Computed values

1. SnZnO3 [R3m], 2D slab, number of layers: 1: PBEsol+D3 computed energy gap 0.00 eV; vs experimental value: bulk SnZnO3 (R-3): optical gap 3.7 eV (at an unstated temperature, by optical absorption)
2. ZrHfS2Se2 [Pm], 2D slab, 2 layers thick: rVV10 computed energy gap 0.68 eV
3. GaCsBr4 [Pnma]: TASK computed energy gap 5.18 eV
4. BiAgAuSe3 [P21/m]: HSE06 computed energy gap 0.00 eV
5. CuNb2Si2 (100) surface [Immm], thickness t = 5.5 Å: PBEsol computed energy gap 0.00 eV
6. W6V5Ta, (001)-oriented film, around 13 Å thick, {110} surface in the parent cubic setting, substitutional Hf on the outermost V sites: HSE06 computed energy gap 0.00 eV
7. Th2Al2C3 [Pnnm], (010) surface, 17.3 Å film: HSE06 computed energy gap 0.00 eV
8. ScIrCoIn [F-43m], (110) surface, 6.7 Å film: PBEsol+DMFT computed energy gap 0.00 eV
9. In3Mg2Ca3 (010) surface [Immm], thickness t = 4.9 Å: HSE06 computed energy gap 0.00 eV
10. InPd7Sb2 (100) surface [I4/mmm], thickness t = 6.0 Å: HSE06 computed energy gap 0.00 eV
11. CdK2Rb2P2 (11-20) surface [R-3m], thickness t = 14.5 Å: HSE06 computed energy gap 0.94 eV
12. Ga2In3P3Sb2 (010) surface [Cm], thickness t = 6.3 Å: HISS computed energy gap 1.08 eV
13. YTe2 (100) surface [P4/nmm], thickness t = 6.6 Å: HSE06 computed energy gap 0.00 eV
14. AgScP2Se6 [P-31c]: TASK computed energy gap 2.30 eV
15. GaFe5 [Cmmm]: HSE06 computed energy gap 0.00 eV
16. ordered Sn0.25Si0.75O2 [P-4m2]: MVS computed energy gap 4.84 eV
17. Pd6Ba2GeAs (11-20) surface [R-3m], thickness t = 6.7 Å: HSE06 computed energy gap 0.00 eV
18. In3Zn2, (100)-oriented film, thickness of about 11 Å, with substitution of the outermost In by Mg: HSE06 computed energy gap 0.00 eV
19. CuRu6Ta5 (001) surface [Immm], thickness t = 19.7 Å: r2SCAN+D3(BJ)+SOC computed energy gap 0.00 eV
20. YFBr2 [Immm], 2D slab, 4 layers thick: vdW-DF2 computed energy gap 3.55 eV
21. ordered AgTe1.5S0.5 [Cc]: WC computed energy gap 0.00 eV
22. NbCaO3 (001) surface [Pnma], thickness t = 8.2 Å: r²SCAN computed energy gap 0.00 eV
23. ordered Mg2.5Zn0.5Ag2 [P4/mmm]: PBEsol computed energy gap 0.00 eV
24. Sn4Rh (101) surface [P4/nbm], thickness t = 8.5 Å: HSE06 computed energy gap 0.00 eV